{"compound": "fcc elemental iron", "system": "(001) slab, 5.2 Å thick layer", "method": "PW91", "remark": "not the ground state", "work function Φ [eV]": 4.75, "lab value": "Fe (γ, Fm-3m): work function 4.31 eV (thermionic)"}
{"compound": "MoW2Te6", "system": "sheet", "method": "DFT-LDA", "ΔH_f [eV/atom]": -0.10}
{"compound": "6R-calcium digermanide", "space_group": "R-3m", "system": "point defect v_Ca^0, in the calcium-rich limit, using a cell of 24 atoms", "method": "vdW-DF-cx", "remark": "doubtful: it includes the strain energy of another functional's geometry", "formation energy [eV]": 2.77}
{"compound": "CoAl4", "space_group": "R-3m", "system": "point defect Mn_Co, doped with 25% manganese", "method": "GGA-PBEsol", "N(E) within ~0.4 eV of E_F [states/eV per atom]": 0.520, "spin polarisation in the vicinity of the Fermi level [%]": -14.50, "M_tot per cell [μ_B]": 4.446, "largest local magnetic moment (spin contribution) [μ_B]": 2.688}
{"compound": "theophrastite (H2NiO2)", "system": "2D form, thickness of 3 layers", "method": "rev-vdW-DF2", "magnetic moment per atom [μB per atom]": 0.40}
{"compound": "MnFeNi", "space_group": "P3m1", "system": "(11-20) slab, 3.7 Å thick layer", "method": "r²SCAN", "remark": "doubtful: it includes the strain energy of another functional's geometry", "surface energy [J/m2]": 3.09}
{"compound": "WMoGe2Si2", "space_group": "C2/m", "system": "(100) surface, 16.2 Å film", "method": "GGA-PBE", "surface energy [J/m2]": 1.85}
{"compound": "β-quartz germanium(IV) oxide", "method": "r²SCAN", "remark": "doubtful", "hole effective mass (harmonic mean over directions) [mₑ]": 3.520}
{"compound": "hexagonal zinc monosulfide", "method": "vdW-DF2", "volume [A^3/atom]": 22.2, "lab value": "volume 19.81 Å³/atom (diffraction)"}
{"compound": "Al2O3", "space_group": "R-3", "system": "neutral Al vacancy (site 1 of 3), 70-atom cell, O-rich", "method": "GGA-PBEsol", "formation energy [eV]": 4.89}
{"compound": "Ru3Ga", "space_group": "P63/mmc", "system": "(0001) slab, 8.7 Å thick layer", "method": "DFT-LDA", "magnetic moment per atom [μB per atom]": 0.00}
{"compound": "24H-cadmium diiodide", "space_group": "P3m1", "system": "2D form, thickness of 3 layers", "method": "optB88-vdW", "cleavage energy [J/m2]": 0.25}
{"compound": "2H-ScCuO2", "system": "(11-20) slab, 8.0 Å thick layer", "method": "GGA-PBE", "ionization potential (IP) [eV]": 4.13}
{"compound": "ZnCd2Se2Te", "space_group": "P3m1", "system": "(11-20) slab, 8.8 Å thick layer", "method": "HSE06@PBE", "calculated minimum vertical band gap [eV]": 2.164}
{"compound": "LiCaN", "space_group": "Pnma", "system": "neutral Ca vacancy, 24-atom cell", "method": "WC", "M_tot per cell [μ_B]": 2, "largest local magnetic moment (spin contribution) [μ_B]": 0.187}
{"compound": "VTaC2", "space_group": "R-3m", "method": "GGA-PBE", "lattice constant a [angstrom]": 3.076, "c lattice constant [angstrom]": 14.87, "mass density [g/cm^3]": 10.46, "nearest-neighbor distance averaged over all atoms [angstrom]": 2.149, "minimum atomic pair distance r_min [angstrom]": 2.132}